Calculations on TlCuSe2 [#122] with optB88-vdW yield a formation energy of -0.2 eV per atom. As measured, it has a formation enthalpy of -98 kJ/mol (at 298 K, by electromotive force measurements).
Calculations on rutile CoF2 with LAK yield a formation energy of -2.5 eV per atom. In experiments on it, the formation enthalpy is -692 kJ/mol (single crystal, 298 K).
Calculations on zincblende ZnSe [#216] (structure relaxed at the r²SCAN level) with DD-r²SCANH with spin-orbit coupling yield a calculated least direct gap of 2.68 eV. In experiments on it, the band gap is 2.6 eV (300 K).
With vdW-DF-cx, we obtain for rocksalt HfN [#225] a lattice constant a of 4.511 Å. Measurements on HfN (Fm-3m) find a = 4.54 Å (rock-salt).
With hybrid DFT (HSE06), we obtain for Pb4(BO3)2(SO4) [#14] (structure relaxed at the r²SCAN level) a calculated least direct gap of 4.39 eV. Experimentally, Pb4(BO3)2(SO4) (P21/c) has a band gap of 4.03 eV (monoclinic).
Calculations on rocksalt AgBr with HSEsol yield a Debye temperature of 153 K. Experiment gives AgBr (Fm-3m) a Debye temperature of 144 K (298 K, calorimetric, fitted to room-temperature data).
With r²SCAN+D3, we obtain for marcasite-type FeSe2 a formation energy of -0.3 eV per atom. As measured, FeSe2 (Pnnm) has a formation enthalpy of -108.7 kJ/mol, or -0.37553 eV/atom (298 K).
Calculations on Sr2Co2O5 [#46] with DFT (r2SCAN) yield a volume of 13 Å³ per atom. Measurements on it find a volume of 13.36 Å³/atom (diffraction).
With rev-vdW-DF2, we obtain for C14 Laves phase TiCr2 a volume of 13 Å³ per atom. Experiment gives it a volume of 14.05 Å³/atom (diffraction).
With r²SCAN+rVV10, we obtain for fluorite-type SrCl2 [#225] a volume of 28 Å³ per atom. Experimentally, SrCl2 (Fm-3m) has a volume of 28.23 Å³/atom (diffraction).
Calculations on tetragonal CsAuI3 perovskite with BEEF-vdW yield a calculated least direct gap of 0.83 eV. When CsAuI3 (I4/mmm) is measured, the band gap is 1.31 eV.
Calculations on bcc Fe with BEEF-vdW yield a volume of 12 Å³ per atom. In experiments on Fe (Im-3m), the volume is 11.77 Å³/atom (300 K, diffraction).
Calculations on CrS [C2/c] with PBE+U yield a lattice constant a of 4.066 Å, a lattice constant b of 5.911 Å, a lattice constant c of 6.344 Å and a cell angle β of 106.11 degrees.
Calculations on CsLaP4O12 [#4] (structure relaxed at the r²SCAN level) with PBEsol-1/2 yield a calculated band gap of 7.8 eV.
With r²SCAN0, we obtain for gamma′-Ni3Al [#221] an isotropic shear modulus of 66.9 GPa, an isotropic Young's modulus of 180 GPa, an isotropic Poisson's ratio of 0.344, an elastic constant C11 of 215 GPa, an elastic constant C12 of 180 GPa and an elastic constant C13 of 180 GPa. Measurements on it find a shear modulus of 77.8 GPa (L1_2), a Young's modulus of 203.1 GPa (L1_2), a Poisson's ratio of 0.308 (γ', polycrystalline average), a C11 of 223 GPa (L1_2, single crystal, 298 K) and a C12 of 148 GPa (γ').
Calculations on Co2FeSi [Fm-3m] with vdW-DF2 yield a formation energy of -0.1 eV per atom. When it is measured, the formation enthalpy is -154 kJ/mol (powder, 298 K, high-temperature direct synthesis calorimetry).
Calculations on Zr5Ge3 [#193] with PET-OMATPES (a learned potential that was trained on r²SCAN), at its own relaxed structure and not DFT's yield a volume of 20 Å³ per atom.
Calculations on In2Te3 [Imm2] (on the r2SCAN+rVV10 structure) with CAM-B3LYP yield a calculated least direct gap of 3.33 eV. Experimentally, In2Te3 (F-43m) has a smallest direct gap of 1.14 eV (298 K).
With HSE06 with spin-orbit coupling, we obtain for BaCuSF [#129] (structure relaxed at the r²SCAN level) a calculated least direct gap of 2.76 eV. As measured, BaCuSF (P4/nmm) has a band gap of 3.2 eV (P4/nmm, 298 K, bulk, undoped).
With HSEsol, we obtain for witherite (BaCO3) [Pnma] a calculated band gap of 6.2 eV.
Calculations on mixed-valence perovskite CsAuBr3 with DFT-PBE yield a formation energy of -0.9 eV per atom.
With LAK, we obtain for ZnWO4 [P2/c] a volume of 11 Å³ per atom. In experiments on ZnWO4 (P2/c), the volume is 11.03 Å³/atom (diffraction).
Calculations on double perovskite Ba2ZnWO6 with RPBE yield a volume of 14 Å³ per atom. When it is measured, the volume is 13.37 Å³/atom (diffraction).
Calculations on Ba2V2Te2O11 [#11] with r²SCANh yield a volume of 16 Å³ per atom. In the lab, it shows a volume of 16.18 Å³/atom (293 K, diffraction).